Crystal & Space group & System & Theory & Remark & Result & expt. \\
\hline
orthorhombic Al$_{4}$GeHfO$_{10}$ & Amm2, #38 & - & DFT (r2SCAN) & - & hole conductivity effective mass (directional harmonic mean) 1.312 m0 & - \\
tetragonal BaMg$_{2}$InGa & I4mm, #107 & - & PET-MAD-S 1.6 (machine-learned potential) & - & bulk modulus B$_{0}$ 35 GPa & - \\
rhombohedral caesium dichlorobromide & R$\bar{3}$m, #166 & - & DFT (PBEsol) & - & static dielectric constant κ 8.2 & - \\
cubic Cs$_{2}$HgSe & Fm$\bar{3}$m, #225 & - & vdW-DF2 & - & atomic volume 42.8 Å³/atom & - \\
BaMg2N2 & P-3m1 & - & BEEF-vdW & - & calculated minimum direct band gap 1.405 eV & - \\
tetragonal Ti$_{2}$PtAu & P4/mmm, #123 & in the unit cell of Ti$_{2}$PtPd & MS-PBEl & - & calculated band gap 0.00 eV & - \\
monoclinic AsNO & Cc, #9 & in the unit cell of PNO & hybrid DFT (HSE06) & without LO-TO splitting & highest optical phonon frequency at Γ 1047 cm⁻¹ & - \\
MnNbAl & P63/mmc & on the lattice of TiNbAl & DFT (PBEsol) & - & spin polarization around the Fermi energy -11.43 %; maximum local spin moment 2.888 Bohr magnetons & - \\
tetragonal ordered Ga$_{0.2}$Al$_{0.8}$P & I$\bar{4}$m2, #119 & - & DFT (r2SCAN) & doubtful & effective mass of electrons 0.33 m0 & - \\
rhombohedral BiAs$_{3}$S$_{2}$Te$_{4}$ & R3m, #160 & - & r2SCAN+D3(BJ)-ATM & - & hole conductivity effective mass (directional harmonic mean) 0.246 m0 & - \\
rhombohedral ordered Ga$_{0.4}$Al$_{0.6}$N & R3m, #160 & - & DFT (r2SCAN) & - & enthalpy of formation -1.26 eV per atom & - \\
tetragonal Hf$_{2}$PtPd & P4/mmm, #123 & - & PET-MAD-S 1.6 (machine-learned potential) & doubtful: it relaxed to a cell whose proportions differ from the given one's by over 8%; without LO-TO splitting & highest optical phonon frequency at Γ 152 cm⁻¹ & - \\
MgScTi & P3m1 & on the lattice of MgScZr & PBEsol+DMFT & - & largest long-lived d-shell local moment in the paramagnetic state 0.370 Bohr magnetons; max. instantaneous d moment 1.771 Bohr magnetons; quasiparticle mass renormalization 1.191 & - \\
tetragonal platinum monosulfide & P4$_{2}$/mmc, #131 & uniaxial strain ε = +1% along [100] & evGW0@r2SCAN & - & calculated band gap 1.41 eV & unstrained PtS (P42/mmc): optical gap 1.4 eV (at an unstated temperature, by diffuse reflectance) \\
tetragonal AgCr$_{2}$BiCl$_{8}$ & I422, #97 & - & DFT (r2SCAN) & not the ground state & lowest ω$_{opt}$(Γ) (< 0 if imaginary) 12.48 cm⁻¹ & - \\
wurtzite BP & P63mc & - & SOGGA11 & without LO-TO splitting & highest optical phonon frequency at Γ 800 cm⁻¹ & BP (zinc blende, F-43m): highest zone-centre phonon 794 cm⁻¹ (300 K, Raman scattering) \\
tetragonal AgIn$_{2}$PSe$_{2}$ & I$\bar{4}$m2, #119 & -1% (001) biaxial strain & PET-MAD-S 1.6 (machine-learned potential) & - & lowest ω$_{opt}$(Γ) (< 0 if imaginary) 29.97 cm⁻¹ & - \\
cubic CaAg$_{2}$In & Fm$\bar{3}$m, #225 & - & PET-OMAD-S (machine-learned potential) & - & bulk modulus B$_{0}$ 62 GPa & - \\
tetragonal Mg$_{2}$GeTe$_{4}$ & I$\bar{4}$2m, #121 & - & MACE-MPA-0 (machine-learned potential) & - & Hill-averaged shear modulus G$_{H}$ 9.18 GPa; Young's modulus E in the Hill approximation 24.11 GPa; single-crystal elastic constant C11 32.46 GPa; single-crystal elastic constant C12 12.03 GPa; single-crystal elastic constant C13 19.42 GPa; single-crystal elastic constant C33 27.58 GPa & - \\
T′-lanthanum cuprate & - & +3% (110) biaxial strain & hybrid DFT (HSE06) & - & atomic volume 15.0 Å³/atom & unstrained La2CuO4 (Cmce): volume 13.63 Å³/atom (diffraction) \\
monoclinic Pb$_{2}$Sn$_{2}$HgTe$_{5}$ & Cm, #8 & - & LAK & - & effective mass of electrons 0.10 m0 & - \\
tetragonal HfPt$_{4}$ & I4/m, #87 & - & SevenNet-l3i5 (machine-learned potential) & - & enthalpy of formation -0.90 eV per atom & - \\
tetragonal Sc$_{2}$S & P4/nmm, #129 & -0.75% (100) biaxial strain & r2SCAN+D3(BJ) & - & electronic density of states near the Fermi level (within about 0.2 eV) 0.671 states/eV per atom; elastic strain energy 0.925 meV atom⁻¹; mean in-plane stress σ$_{∥}$ (positive = tensile) -1.016 GPa & - \\
NbW3Si8 & Pmmm & - & DFT (PBEsol) & - & enthalpy of formation -0.48 eV per atom & - \\